First-principles data

Na4NpO5 [I4/m] was studied in r²SCAN, where its largest local spin magnetic moment μ_spin equals 0.977 μ_B.
Co2GaGe [Fm-3m] (+1.5% uniaxial strain along [111]) was studied in LDA, where its calculated bandgap equals 0.0 eV.
Within PBEsol, YScSb [I4/mmm] is found to have a density of states within about 0.2 eV of the Fermi energy of 1.377 states/eV per atom, an isotropic shear modulus μ (Hill approximation) of 42.28 GPa, an E_Hill of 106.9 GPa, an elastic modulus C11 of 110.2 GPa, an elastic modulus C12 of 54.22 GPa and an elastic modulus C13 of 51.69 GPa.
Within SG4, TiTa2C [Cmmm] (on the lattice of ZrTa2C) is found to have a density of states within about 0.2 eV of the Fermi energy of 0.658 states/eV per atom and an average v_F of 2.994 10⁵ m/s.
Within MACE-MPA-0 (machine-learned potential), Ta6FeBi2 [P-62m] (on the lattice of Ta6FeSb2) is found to have a bulk modulus B of 238 GPa.
TaIr2In [P4/mmm] was studied in PBEsol+SOC, where its density of states within about 0.2 eV of the Fermi energy equals 0.791 states/eV per atom.
AgCl3 [R-3m] was studied in MS0, where its average volume per atom equals 27 Å³/atom.
Na2BaSrB2O6 [C2/m] (C2/m order with 40% unlike pairs) was studied in SevenNet-l3i5 (machine-learned potential), where its average volume per atom equals 13 Å³/atom.
HfZrTiRuN4 [P2/m] (+4.5% biaxial strain in the (001) plane) was studied in PBEsol, where its density of states within about 0.2 eV of the Fermi energy equals 0.742 states/eV per atom, its strain energy equals 49.67 meV atom⁻¹ and its mean in-plane normal stress in the tension-positive convention equals 16.70 GPa.
CaAgSb [Pnma] (+1.5% biaxial strain in the (001) plane) was studied in HSE06, where its average volume per atom equals 26 Å³/atom. As measured, unstrained CaAgSb (Pnma) has a volume of 24.75 Å³/atom (diffraction).
Within GLLB-SC, CaPb2Te3 [Immm] (on the lattice of CaSn2Te3) is found to have an average electron effective mass of 0.18 m₀.
HfZr2SnTe8 [P2/m] was studied in r2SCAN+rVV10, where its ΔH_f equals -0.8 eV/atom.
In4GeP2Te [I-42m] was studied in HSE06, where its calculated bandgap equals 0.6 eV.
Ag2InSbSe4 [F222] was studied in MS-B86bl, where its calculated bandgap equals 0.0 eV.
Within HSE06, FeRh4ZnPb2 [P4/mmm] is found to have a net magnetization of 0.5 Bohr magnetons per atom.
Within r²SCAN, Pd2AuTe6 [P-31m] (-2.4% biaxial strain in the (0001) plane) is found to have a strain energy of 11.31 meV atom⁻¹ and a mean in-plane normal stress in the tension-positive convention of -2.996 GPa.
Within r2SCAN+rVV10, Fe3Co3Pt4 [P3m1] is found to have a calculated bandgap of 0.0 eV.
Within r²SCAN, Al6NP4As [P3m1] is found to have a shear sound speed (polycrystalline) of 3.717 km/s and a θ_D from elastic constants of 464.1 K.
Within PBEsol, NiAg8In5 [Amm2] (at 10 GPa) is found to have a density of states within about 0.4 eV of the Fermi energy of 0.312 states/eV per atom.
PdAu2 [C2/m] was studied in r²SCAN, where its calculated bandgap equals 0.0 eV.
Zr3Ta4C7 [R3m] was studied in r²SCAN, where its density of states within about 0.4 eV of the Fermi energy equals 0.263 states/eV per atom.
NbSi5CGe5 [P3m1] was studied in PET-OMat-S (machine-learned potential), where its ΔH_f equals 0.3 eV/atom.
BiScO3 (bismuth scandium oxide) [R3c] was studied in r2SCAN+rVV10, where its average volume per atom equals 14 Å³/atom. In experiments on BiScO3 (C2), the volume is 13.73 Å³/atom (diffraction).
Within vdW-DF2, Cr5Re2 [I4/mmm] is found to have a ΔH_f of 0.0 eV/atom.
Within SCAN, GaS (gallium monosulfide) [I4/mmm] is found to have an average volume per atom of 18 Å³/atom. Experimentally, GaS (P63/mmc) has a volume of 21.57 Å³/atom (diffraction).
WRh2Al [P4/mmm] was studied in PBEsol, where its bulk modulus B equals 259 GPa.
GePTe3 [R-3] was studied in MACE-MPA-0+D3(BJ) (machine-learned potential), where its isotropic shear modulus μ (Hill approximation) equals 13.66 GPa, its E_Hill equals 35.73 GPa, its elastic modulus C11 equals 58.40 GPa, its elastic modulus C12 equals 24.96 GPa, its elastic modulus C13 equals 15.39 GPa and its elastic modulus C33 equals 51.93 GPa.
Within r2SCAN+D3(BJ), C3H6N8O6 [P-1] (at 2 GPa) is found to have a calculated minimum direct energy gap of 1.935 eV.
IrNi5 [Cmmm] was studied in PBEsol, where its density of states within about 0.2 eV of the Fermi energy equals 1.751 states/eV per atom, its spin polarisation of the electronic states near the Fermi level equals -30.82 % and its largest local spin magnetic moment μ_spin equals 0.546 μ_B.
Within SCAN, CaB2GeO6 [R-3] is found to have a calculated bandgap of 5.4 eV.
Within PBEsol, In2GaSb3 [C2/c] is found to have an average volume per atom of 26 Å³/atom.
Cd4Bi2O [I4/mmm] was studied in SevenNet-0 (machine-learned potential) (remark: doubtful: it relaxed to a cell whose proportions differ from the given one's by over 8%; without LO-TO splitting), where its highest phonon wavenumber at q = 0 (without LO–TO splitting) equals 324 cm⁻¹.